crystal & space group & case & functional & remark & result & expt. \\
\hline
ordered Sn0.25Si0.75O2 & C2, #5 & (001) biaxial strain, ε = -3.6% & PBEsol & - & conduction-band effective mass 0.70 m0 & - \\
MgTe4Y2 & P-6m2, #187 & - & PBE & - & lowest optical-branch frequency at the BZ center (negative for an imaginary mode) 30.05 cm-1 & - \\
AsF6Tl & R-3, #148 & - & r2SCAN & - & ρ 5.388 g/cm^3; average nearest-neighbor distance 1.896 Å; lattice parameter a 7.471 Å; c-axis length 7.524 Å; Tl-site bond length averaged over the 12 nearest neighbours 3.031 Å & a = 7.508, c = 7.674 Å (single crystal, 200 K, single-crystal X-ray diffraction) \\
Ce2SbBi & R-3m & - & PET-OMat-S (machine-learned potential) & without LO-TO splitting & highest optical phonon frequency at Γ 122 cm-1 & - \\